TiZnGa2 in Pmma; DFT (r2SCAN); E_form: -0.41 eV/atom
trigonal BaCa₂Te₃(01-13) surface in P-3m1, trigonal; r2SCAN+rVV10; specific surface energy: 0.51 J/m2
Sc2Zr10Ga4C7Br in R3m; DFT (r2SCAN); E_form: -0.91 eV/atom
triclinic Ga₂₃ReB₈N₃₂ in P1, triclinic; hybrid DFT (HSE06) (remark: the magnetic order is undecided); net spin moment: 0.03 Bohr magnetons per atom
CsAg2I3 in P-4m2; hybrid DFT (HSE06); calculated smallest direct gap: 3.07 eV; calculated band gap with SOC: 2.83 eV
trigonal CdGe₂I₂Br₄ in P-3m1, trigonal; r2SCAN+D4; shear modulus: 9 GPa; Young's modulus: 23 GPa
orthorhombic ordered Ga₀.₅Al₀.₅Te in Cmc2₁, orthorhombic; an optimally tuned hybrid (PBE-based, with a spin-orbit correction); calculated Eg,dir − Eg,fund (OT hybrid functional): 0.00 eV
monoclinic CaAg₂ZrO₄ in P2/c, monoclinic; hybrid DFT (HSE06); calculated smallest direct gap: 3.74 eV; calculated band gap with SOC: 3.44 eV
orthorhombic TiCoNi₁₃Zn₈GaAl₆ in Amm2, orthorhombic; DFT (r2SCAN) (remark: the magnetic order is undecided); site magnetic moment (max.): 1.30 μ_B; net magnetization: 0.07 T; modulus of the electron spin polarization P(EF): 0.00 %; energy change from FM to the most stable non-FM ordering: 2 meV per magnetic atom
Ta3Ni7Te2 in P-4m2, (001) surface, no spin; DFT (r2SCAN); electron work function: 4.24 eV
hexagonal RbScO₂(10-12) surface in P6₃/mmc, hexagonal; r2SCAN+rVV10; specific surface energy: 0.90 J/m2
hexagonal Mg₂RhSn in P6₃/mmc, hexagonal; DFT (r2SCAN); net spin moment: 0.00 Bohr magnetons per atom
monoclinic Ca₂La₂NiO₆(O₂) in P2₁/c, monoclinic; DD-r2SCANH with spin-orbit coupling; DD-r²SCANH direct–fundamental gap difference Eg,dir − Eg: 0.06 eV
rhombohedral Mg₃Sc₄N₆ in R-3m, rhombohedral, neutral nitrogen vacancy defect (VN), N-rich growth conditions; DFT (r2SCAN); formation energy E_f: 3.40 eV
monoclinic ScTiCo₂Si₂(011) surface in P2₁/c, monoclinic; DFT (r2SCAN) (remark: on (011), next to Co, Sc, Si and Ti); r2SCAN dissociative adsorption energy of N₂ (adjacent fragments): -1.38 eV
rhombohedral AgSbO₃ (silver metaantimonate) in R-3c, rhombohedral; hybrid DFT (HSE06); E_form: -0.91 eV/atom
Sc3TiRh4BiTe3 in P-43m; r2SCAN+rVV10; net spin moment: 0.00 Bohr magnetons per atom
Ba2P2S6 in P-3m1; r2SCAN+rVV10; calculated energy band gap: 2.05 eV [measured: Ba2P2S6 (P21/c): band gap = 4.3 eV (powder, 295 K, UV-vis diffuse reflectance)]
Li3SrCaPN4 in P21, site: Sr; r2SCAN+U, at the ground state's structure; estimated depth of the Ce³⁺ 5d level below the conduction band edge: 0.65 eV
rhombohedral KAlSi₃CS₆ in R3m, rhombohedral; r2SCAN+rVV10; shear modulus: 54 GPa; Young's modulus: 131 GPa
tetragonal LaFe₂Si₂C in I4/mmm, tetragonal; DFT (PBEsol); ρ: 5.96 g/cm3; energy above the lowest-energy combination of other phases: 186 meV atom⁻¹; N(EF): 0.70 per eV per atom
orthorhombic LiBiO₃ (lithium bismuthate) in Pnna, orthorhombic; r2SCAN+rVV10; calculated energy band gap: 1.32 eV [measured: LiBiO3 (Pccn): optical gap = 1.8 eV (diffuse reflectance)]
cubic GdNb₁₅C₁₆ in Im-3m, cubic; DFT (r2SCAN) (remark: the magnetic order is undecided); net spin moment: 0.21 Bohr magnetons per atom
SrCe2O4 in Pnma; DFT (r2SCAN); E_form: -3.45 eV/atom
La2NiO3F2 in Cccm; r2SCAN+U; ρ: 6.59 g/cm3; energy above the lowest-energy combination of other phases: 108 meV atom⁻¹
Sc2TiO5 in P1, (1-30) surface; HSE06, as a correction to r2SCAN (remark: a learned potential puts a cut that couldn't be used 0.10 J/m² lower); E_vac − EC (HSE06): 2.13 eV; HSE06 depth of the valence band maximum below the vacuum level: 7.17 eV
SrMgSi2O6 in C2/c; DFT (r2SCAN); atomic volume: 11.5 Å^3/atom
Ni6BP2 in I4/mmm; DFT (r2SCAN); atomic volume: 10.9 Å^3/atom
ScNb3C4 in Cmmm; DFT (r2SCAN); shear modulus: 205 GPa; Young's modulus: 492 GPa
tetragonal AgCu₂NbTe₄ in P-42m, tetragonal; DFT (r2SCAN); E_form: -0.35 eV/atom
LuInSe2 in R-3m; r2SCAN+rVV10; incompressibility: 45 GPa
trigonal Ti₅Sb₆ in P-31c, trigonal; DFT (r2SCAN); incompressibility: 78 GPa